DFT results

r2SCAN+U predicts that Ba4YFe3O12 (P-1) has an electron effective mass of 2.10 m₀.
r2SCAN+rVV10 shifted to the HSE06 gap predicts that Rb3NdBi2Se6 (C2/m) has a refractive index at 589 nm normal to the ab plane of 2.75, a refractive index for 589 nm light polarised parallel to the b-axis of 3.14 and a refractive index along the a axis at 589 nm of 3.14.
r²SCAN predicts that Mg6AuZn2 (P-3m1) has a reflectivity at 450 nm of 84 %, a reflectivity at 550 nm of 83 %, a reflectivity at 633 nm of 86 % and a reflectivity at 650 nm of 86 %.
r2SCAN+rVV10 predicts that TiSnS3 (Pnma) has a shortest Ti–S distance of 2.42 angstrom and a shortest Sn–S distance of 2.57 angstrom.
r²SCAN gives ZnSi23 (Pm-3n) a nearest-neighbour spacing d(Si–Si) of 2.35 angstrom and a shortest Zn–Si distance of 3.24 angstrom.
r²SCAN gives Ba4Zn3Si (Pmm2) a Bader volume averaged over Ba sites of 34.3 Å^3, a Bader volume averaged over Zn sites of 32.1 Å^3 and a Bader volume averaged over Si sites of 37.1 Å^3.
r²SCAN gives LiNdGe2 (Pnma) a real dielectric function ε1(633 nm) of 9.9 and an absorptive part ε2 of the complex permittivity for 633 nm light of 16.
r²SCAN predicts that ZrNb2Ga (Cmcm) has a ⟨q_Bader⟩(Zr) of 1.30 e, a ⟨q_Bader⟩(Nb) of 0.10 e and a ⟨q_Bader⟩(Ga) of -1.50 e.
r²SCAN predicts that CdTiTeO6 (P-31c) has a mean atomic volume of 12 Å³ per atom.
r2SCAN+rVV10 predicts that C12H16Br2MnN8 (C2/c) has a 1s-projected electron count per H site in the occupied bands of 0.6, a VBM-referenced center of mass of the occupied H 1s partial DOS of -8.08 eV, a 4p-projected electron count per Br site in the occupied bands of 5.7 and a VBM-referenced center of mass of the occupied Br 4p partial DOS of -2.31 eV.
r2SCAN+rVV10 gives La4BiTe3 (Cmmm) a bare plasma frequency ωpl of 3.97 eV, a root-mean-square Fermi velocity of 6.03 ×10⁵ m/s, a figure of merit ρ0λ of 19.6 ×10⁻¹⁶ Ω m², a smallest principal plasma frequency of 3.96 eV, a largest principal value of ωp of 3.99 eV and a ρλ product along the best axis of 19.4 ×10⁻¹⁶ Ω m².
r²SCAN predicts that YPdSn3 (Cmmm) has an unscreened free-carrier plasma energy ħω_p of 3.92 eV, an unscreened plasma energy (minimum over polarisation directions) of 2.08 eV, a lowest plasmon energy of 12.94 eV, a solar absorptivity of the opaque material of 41 %, a visible transmittance T_vis at a film thickness of 10 nm of 19 % and a width of the hyperbolic region of 0.00 eV.
r2SCAN + SOC predicts that Na2Ba6Si4O15 (P21/c) has a spin-orbit-induced spin splitting in the valence band of 0.00 meV, a valence-band spin-splitting constant of 0.00 eV Å, a conduction-band spin splitting Δc of 0.00 meV and a linear spin-splitting coefficient of the conduction band of 0.00 eV Å.
r²SCAN gives silver difluoride (I4/mcm) a formation energy of -1.3 eV/atom. As measured, AgF2 (Pbca) has a formation enthalpy of -360.1 kJ/mol (at 298 K, from a thermochemical table).
r²SCAN predicts that CaTaRh2 (P4/mmm) has a modulus of elasticity in shear of 50.7 GPa, a tensile modulus of 134 GPa, a Poisson's ratio (μ) of 0.32, a ρ_calc of 9.68 g/cc, a bulk modulus of elasticity of 121 GPa and a universal elastic anisotropy index of 0.28.
r²SCAN gives Ba2Pd4InSb3 (P-4m2) a dip position in the reflection spectrum of 480 nm and a reflectance R(λ_dip) of 24 %.